First-principles data

Calculations on the neutral point defect Si_Pt in PtNi₂Si₃ (R3m, #160) (24 atoms per supercell, pure elements as reference) with PBEsol yield a defect formation energy of 0.3 eV.

Calculations on the point defect Hf_In in indium monosulfide (InS) (Pnnm, #58) (1-in-16 replacement) with OFR2 yield a calculated widest gap near the Fermi level of 0.532 eV and a calculated gap between filled and empty levels of 0.000 eV. When undoped InS (Pnnm) is measured, the band gap is 1.9 eV (single crystal, 300 K, optical measurements).

With rVV10, we obtain for HfTaSe (P4/nmm, #129) a volume of 21 Å³ per atom.

Calculations on the neutral point defect Hᵢ in GeSiC (P1, #1) (48-site supercell) with LDA yield a density of states within about 0.4 eV of the Fermi level of 0.111 states/eV per atom.